DFT results

r2SCANh gives orthorhombic Na₂S₃ (Cmc2₁, #36) (constrained to the Na₂Se₃ lattice) a theoretical minimum direct band gap of 2.184 eV.
r2SCAN+rVV10 gives trigonal VSe₂ (P3̄m1, #164) (remark: not the ground state) a N(E) within ~0.2 eV of E_F of 0.421 states/eV per atom, a mean Fermi velocity ⟨v_F⟩ of 2.670 10⁵ m/s, a spin polarisation of the electronic states near the Fermi level of 41.38 % and a largest single-site spin moment (m_max) of 1.155 μB.
GGA-PBEsol gives rhombohedral B₂CS (R3m, #160) (+2.4% equibiaxial strain in (112̄0)) a lattice strain Δd/d_0 of the (112̄0) planes of -0.654 %.
AM05 gives orthorhombic LiTi₃O₄ (Cmmm, #65) (pressurized to 20 GPa) a N(E) within ~0.2 eV of E_F of 0.389 states/eV per atom.
Stillinger-Weber (force field) predicts that trigonal ordered Hg₀.₅Zn₀.₅S (P3m1, #156) has a compression modulus of 85 GPa.
rev-vdW-DF2 gives trigonal W₃MoSe₄Te₄ (P3m1, #156) a lattice parameter a of 3.419 angstrom, a lattice constant c of 27.30 angstrom, a ρ of 8.857 g/cm³, a ⟨d_NN⟩ of 2.625 angstrom, a minimum first-shell coordination distance d_min of Se of 2.550 angstrom and a first-shell Se bond distance (max.) of 2.564 angstrom.
revPBE predicts that PbRuO3 (I4/mcm) has a N(E) within ~0.2 eV of E_F of 0.571 states/eV per atom, a spin polarisation of the electronic states near the Fermi level of -40.39 % and a largest single-site spin moment (m_max) of 0.967 μB.
r²SCAN predicts that marcasite RuP₂ (under uniaxial strain of +3% in the [100] direction) has a first-shell Ru bond distance (max.) of 2.393 angstrom and a mean transverse strain ε_trans of -0.800 %.
GGA-PBE gives hexagonal Co₂MoVP₄ (P6̄m2, #187) (under uniaxial strain of -1.5% in the [0001] direction) a N(E) within ~0.2 eV of E_F of 0.492 states/eV per atom, a strain energy per atom of 2.701 meV/atom and a tension-positive uniaxial stress of -4.168 GPa.
GGA-PBEsol gives beta-Sn₃N₄ (P6₃/m, #176) (+3% biaxial strain parallel to (0001), zero out-of-plane strain) a lowest optical phonon frequency at Γ (imaginary shown as negative) of 56.73 1/cm.
HSE predicts that tetragonal ordered Hf₀.₅Zr₀.₅Se₂ (I4̄m2, #119) (remark: doubtful: the step to a band edge, which was taken from another method's bands, may not hold here) has a theoretical band-gap energy of 0.48 eV.
MACE-MPA-0 (machine-learned potential) gives monoclinic ScSbSTe₂ (Pm, #6) an average volume per atom of 30.6 Å3/atom.
AM05 gives hexagonal Li₃N (P6/mmm, #191) (-0.5% equibiaxial strain in (0001)) a directional harmonic mean hole mass ⟨1/m_h*⟩⁻¹ of 1.367 mₑ, a strain energy per atom of 0.288 meV/atom and a ⟨σ_∥⟩ (tension positive) of -0.827 GPa.
GGA-PBE predicts that CuZnNI (R3m) has a N(E) within ~0.2 eV of E_F of 0.828 states/eV per atom and a mean Fermi velocity ⟨v_F⟩ of 2.710 10⁵ m/s.
WC predicts that tetragonal CaMgNH (I4̄m2, #119) has a directional harmonic mean hole mass ⟨1/m_h*⟩⁻¹ of 0.992 mₑ.
r²SCAN gives tetragonal CuSnO₂ (I4mm, #107) an average volume per atom of 15.4 Å3/atom.
GGA-PBE gives orthorhombic VTaO₄ (Cmc2₁, #36) a lattice parameter a of 3.579 angstrom, a cell length b of 16.24 angstrom, a lattice constant c of 5.023 angstrom, a ρ of 6.731 g/cm³, a ⟨d_NN⟩ of 1.938 angstrom and a d_min(V–any atom) of 1.980 angstrom.
SevenNet-l3i5+D3(BJ) (machine-learned potential) predicts that monoclinic S₃Cl₂ (P2₁/c, #14) has a lowest optical phonon frequency at Γ (imaginary shown as negative) of 41.53 1/cm.
DFT-LDA predicts that cubic ordered Sc₀.₂₅In₀.₇₅N (Pm3̄m, #221) (under uniaxial strain of +2.4% in the [111] direction) has an average volume per atom of 12.2 Å3/atom.
r²SCAN predicts that Ti3P2S3 (P-62m) (remark: doubtful) has a N(E) within ~0.2 eV of E_F of 0.209 states/eV per atom.
GGA-PBEsol gives a sheet of WCrO6 a theoretical band-gap energy of 0.88 eV.
GGA-PBE predicts that Ti₃C₂Ge MAX phase (under uniaxial strain of -2% in the [11̄00] direction) has a N(E) within ~0.4 eV of E_F of 0.308 states/eV per atom.
GGA-PBEsol predicts that orthorhombic Mg₂AuIn (Pmm2, #25) has a N(E) within ~0.2 eV of E_F of 0.328 states/eV per atom and a mean Fermi velocity ⟨v_F⟩ of 9.916 10⁵ m/s.
rSCAN gives a 2D slab of BiSbS₃ (remark: doubtful: it includes the strain energy of another functional's geometry) a heat of formation of -0.31 eV per atom.
RPBE gives HfZrGeO6 (P3m1) a theoretical band-gap energy of 2.24 eV.
SevenNet-l3i5+D3(BJ) (machine-learned potential) gives α-cristobalite-like CO₂ an average volume per atom of 7.8 Å3/atom. In the lab, CO2 (Pa-3) shows a volume of 14.82 Å³/atom (150 K, diffraction).
GGA-PBE predicts that trigonal TaNbCN (P3m1, #156) (+2.4% equibiaxial strain in (0001)) has a lattice strain Δd/d_0 of the (0001) planes of -3.065 %.
AM05 predicts that tetragonal Sr₂TiNbO₆ (I4/m, #87) has an average volume per atom of 12.5 Å3/atom.
BLYP predicts that antiperovskite Mn₃GaC (without spin polarization) has a N(E) within ~0.4 eV of E_F of 1.536 states/eV per atom.
GGA-PBEsol gives trigonal Ni₄Cu₃Sn₇ (P3m1, #156) (constrained to the Ni₄Cu₃In₇ lattice) a net magnetization of 0.04 μ_B/atom.
GGA-PBEsol gives tetragonal RhNbO₄ (I4₁md, #109) a theoretical minimum direct band gap of 0.926 eV.
GGA-PBEsol gives hexagonal Ni₇Al₂Ge₂ (P6̄m2, #187) (-2.25% biaxial strain parallel to (0001), zero out-of-plane strain) a N(E) within ~0.4 eV of E_F of 0.475 states/eV per atom, a strain energy per atom of 19.35 meV/atom and a ⟨σ_∥⟩ (tension positive) of -12.15 GPa.